Cu2GaAlSe4 (space group I-4), Mn substituting for Cu (site 2 of 2), 1 in 8 by PBE => lattice constant a 5.683 Å, lattice constant c 11.27 Å, mean distance from the doped site to its 4 nearest neighbours 2.511 Å, change in volume per atom 1.678 %
FeIr2Ni4Ge (space group Pmmm), Cu substituting for Ni, under -0.5% of biaxial strain in the (100) plane (on the ordered crystal's own axes), 25% Cu by PBE => lattice constant a 3.743 Å, lattice constant b 5.112 Å, lattice constant c 5.192 Å, mean distance from the doped site to its 12 nearest neighbours 2.606 Å, change in volume per atom 0.621 %
In2Ga3As5 (space group Cm), Ge substituting for In (site 1 of 2), 16.7% Ge by r²SCAN => lattice constant a 13.65 Å, lattice constant b 4.118 Å, lattice constant c 10.14 Å, mean distance from the doped site to its 4 nearest neighbours 2.522 Å, change in volume per atom -0.396 %
InGaZnO4 (space group R3m), H substituting for O (next to 3 In and 1 Zn), 1 in 16 by PBE => lattice constant a 3.380 Å, lattice constant c 26.10 Å, mean distance from the doped site to its 4 nearest neighbours 2.246 Å, change in volume per atom 1.374 %
HfSiO4 (space group F-43m), B substituting for Si, 1 in 4 by PBE => lattice constant a 8.143 Å, mean distance from the doped site to its 4 nearest neighbours 1.469 Å, change in volume per atom -3.640 %
NbNiO₄ (space group P2/c) by r²SCAN => lattice constant a 4.524 Å, lattice constant b 5.433 Å, lattice constant c 5.028 Å, density 5.809 g/cm³, mean distance to the nearest neighbour 1.888 Å, β of the conventional cell 94.19 °
Hf3Zr2N5 (space group Immm), C substituting for N (site 3 of 3), 20% C by r²SCAN => lattice constant a 3.232 Å, lattice constant b 4.564 Å, lattice constant c 16.16 Å, mean distance from the doped site to its 6 nearest neighbours 2.277 Å, change in volume per atom 1.717 %
AlGa₃In₂P₆ (space group Cm), Si substitutional on P (Si_P) (site 6 of 6), 16.7% Si-doped by PBEsol => lattice constant a 20.80 Å, lattice constant b 3.878 Å, lattice constant c 6.585 Å, mean distance from the doped site to its 4 nearest neighbours 2.457 Å, change in volume per atom 1.380 %
Au₂Mg (space group I4/mmm), Zn substitutional on Mg (Zn_Mg), 11.1% Zn-doped by r²SCAN => lattice constant a 3.437 Å, lattice constant c 8.847 Å, mean distance from the doped site to its 10 nearest neighbours 2.835 Å, change in volume per atom -0.612 %
BaO₆S₂Sr (space group Pm), Bi substitutional on S (Bi_S) (site 2 of 2), 12.5% Bi-doped by LDA => lattice constant a 4.470 Å, lattice constant b 5.385 Å, lattice constant c 6.429 Å, mean distance from the doped site to its 3 nearest neighbours 2.025 Å, change in volume per atom 3.074 %
diamond cubic Si, substitutional In impurity (In_Si), sublattice concentration 1/32 by PBE => lattice constant a 5.502 Å, mean distance from the doped site to its 4 nearest neighbours 2.550 Å, change in volume per atom 1.822 %
Re3Se4Cl (space group P-1) by PBE+D3(BJ) => lattice constant a 6.575 Å, lattice constant b 6.620 Å, lattice constant c 8.783 Å, density 8.658 g/cm³, mean distance to the nearest neighbour 2.483 Å, mean spacing of the layers 8.036 Å
S₈W₃Zr (space group P-6m2), Bi substitutional on S (Bi_S) (site 1 of 4), sublattice concentration 1/24 by PBE+D3(BJ) => lattice constant a 3.248 Å, lattice constant c 24.62 Å, mean distance from the doped site to its 3 nearest neighbours 2.885 Å, change in volume per atom 2.405 %
rock-salt LuBi (space group Fm-3m), Hf substituting for Lu, 12.5% Hf by PBEsol => lattice constant a 6.095 Å, mean distance from the doped site to its 6 nearest neighbours 2.998 Å, change in volume per atom -1.788 %
BCoFe (space group Fmmm), C substitutional on B (C_B), 12.5% C-doped by PBE => lattice constant a 4.218 Å, lattice constant b 7.008 Å, lattice constant c 7.168 Å, mean distance from the doped site to its 10 nearest neighbours 2.141 Å, change in volume per atom -0.085 %
CdO (space group Fm-3m) by PBEsol => lattice constant a 4.707 Å; vs experiment: a = 4.696 Å (diffraction)
CdHgIP (space group Pmm2), Al substitutional on Hg (Al_Hg), 25% Al-doped by PBEsol => lattice constant a 4.419 Å, lattice constant b 4.458 Å, lattice constant c 6.298 Å, mean distance from the doped site to its 2 nearest neighbours 2.361 Å, change in volume per atom -1.357 %
AsKMg (space group P6₃mc) by PBEsol => lattice constant a 4.470 Å, lattice constant c 11.23 Å
Mo₂SSeTe₂ (space group P3m1) by PBE+D3(BJ) => lattice constant a 3.352 Å, lattice constant c 12.98 Å
trirutile-type F₆Li₂Ti by r²SCAN => lattice constant a 4.623 Å, lattice constant c 8.876 Å, density 3.077 g/cm³, mean distance to the nearest neighbour 1.901 Å, shortest distance between two atoms 1.872 Å; vs experiment: a = 4.63, c = 8.935 Å (diffraction)
diamond-cubic Ge, substitutional As impurity (As_Ge), 3.12% As-doped by r²SCAN => lattice constant a 5.692 Å, mean distance from the doped site to its 4 nearest neighbours 2.513 Å, change in volume per atom 0.946 %
PVC2, sheet by PBEsol => lattice constant a 3.003 Å, mean distance to the nearest neighbour 1.874 Å, height between the outermost atoms 3.451 Å, mean distance from P to its 3 nearest neighbours 1.903 Å
CuLaOS (space group Cmme), at a (110) biaxial strain of +0.5% by PBE => lattice constant a 5.628 Å, lattice constant b 5.678 Å, lattice constant c 8.598 Å
MoNbSe₄ (space group P-6m2) by r2SCAN+D3(BJ) => lattice constant a 3.380 Å, lattice constant c 12.88 Å